DFT results

Calculations on a 2D form of ordered Sn0.5Ge0.5In2Te4 with PBE yield a mean nearest-neighbour distance of 2.941 Å, a thickness between the outermost atoms of 10.61 Å, a cell parameter a of 4.323 Å, a lattice constant b of 7.446 Å and a mean distance between the indium site and the 6 closest atoms of 3.057 Å.
With r2SCAN, we obtain for PtNi3Si4 in Pm ((001) in-plane biaxial strain of +0.75%) a cell parameter a of 5.275 Å, a lattice constant b of 3.427 Å, a unit-cell parameter c of 5.679 Å, a density ρ of 7.822 g/cm3, a mean nearest-neighbour distance of 2.304 Å and a minimum first-shell distance around Pt of 2.373 Å.
Calculations on Hf2ZrMoO8 in P2 with PBE yield a formation enthalpy of -2.99 eV per atom.
Calculations on La2ScAlO6 in I4/m ((100) in-plane biaxial strain of +1.5%) with PET-MAD-S 1.6 (machine-learned potential) yield a strain energy per atom of 5.881 meV per atom and a ⟨σ∥⟩ (tension positive) of 5.078 GPa.
Calculations on MgCuO2 in P-6m2 (+2% biaxial strain in the (0001) plane, other dimensions held) with PET-OMat-S (machine-learned potential) yield a strain energy per atom of 7.120 meV per atom and a ⟨σ∥⟩ (tension positive) of 4.795 GPa.
Calculations on PbGeCSe in R3m with LDA yield a formation enthalpy of 0.37 eV per atom.
With PBE, we obtain for Pt2CuAl6 in I4/mmm ((001) in-plane biaxial strain of +0.75%) (remark: without LO-TO splitting) a highest-frequency Γ mode without LO–TO splitting of 294 cm-1.
Calculations on TiSiC2 in P3m1 ((0001) in-plane biaxial strain of -1%) with LDA (remark: without LO-TO splitting) yield a highest-frequency Γ mode without LO–TO splitting of 845 cm-1.
With vdW-DF2, we obtain for HfVN2 in Ama2 a DOS near EF (about ±0.4 eV) of 0.485 states/eV per atom, a spin polarization near the Fermi level of 3.29 % and a largest atomic spin magnetic moment of 0.838 μB.
Calculations on NbSiC2 in P3m1 with PET-OMat-S (machine-learned potential) yield a formation enthalpy of 0.07 eV per atom.
With PBE+D3(BJ), we obtain for W2S3Se in Cm (at 4 GPa) a cell parameter a of 11.94 Å, a lattice constant b of 3.158 Å, a unit-cell parameter c of 5.465 Å, a density ρ of 8.852 g/cm3, a mean nearest-neighbour distance of 2.415 Å and a minimum first-shell distance around W of 2.393 Å.
With PET-OMAD-S (machine-learned potential), we obtain for ordered CdS0.5Se0.25Te0.25 in Pm (at 1 gigapascals) a V/N of 27.3 A^3/atom.
Calculations on TaSbO5 in Pm with HSE06@PBE yield a calculated band gap of 2.72 eV.
Calculations on OsAl2 in I4/mmm (+1.6% biaxial strain in the (001) plane) with PET-OMAD-S (machine-learned potential) yield a V/N of 14.1 A^3/atom.
Calculations on In3AlN4 in R3m with PET-OMat-S (machine-learned potential) yield a V/N of 14.7 A^3/atom.
With PBEsol, we obtain for ordered K0.5Na0.5NbO3 in R3m (shear strain of +3.6% between the [0001] and [1-100] directions) (remark: doubtful) a direction-averaged hole mass mh (harmonic mean) of 1.537 m0.
Calculations on a 2D form of H2MnO2 with MACE-MPA-0 (machine-learned potential) yield a frequency of the lowest Γ-point optical mode (negative values denote imaginary frequencies) of 231.1 cm-1.
With PBE, we obtain for Mg2ZrTiS6 in R3 (-3% uniaxial strain along [11-20], other dimensions held) (remark: without LO-TO splitting) a highest-frequency Γ mode without LO–TO splitting of 360 cm-1.
Calculations on Al5N4As in I-4 with PET-MAD-S 1.6+D3(BJ) (machine-learned potential) (remark: without LO-TO splitting) yield a highest-frequency Γ mode without LO–TO splitting of 674 cm-1.
Calculations on ZrSiC2 in P3m1 with PET-OMAD-S (machine-learned potential) yield a V/N of 13.2 A^3/atom.
Calculations on HfTi2TaSi4 in Pmmm (at 16 gigapascals) with r2SCAN yield a largest Si–ligand distance in the first coordination shell of 2.887 Å and a change in cell volume of -9.408 %.
With HSE06@PBE, we obtain for SnGe2Se3 in P-3m1 (remark: doubtful: the step to a band edge, which was taken from another method's bands, may not hold here) a calculated band gap of 0.00 eV.
Calculations on SiGeO4 in P21/c with PBE yield a conduction-band effective mass of 0.33 m0.
With AM05, we obtain for L21 Co2MnSi a net magnetization of 1.25 Bohr magnetons per atom. In the lab, it shows a saturation moment per atom of 1.242 μB (L2_1 Heusler, 5 K, SQUID magnetometry).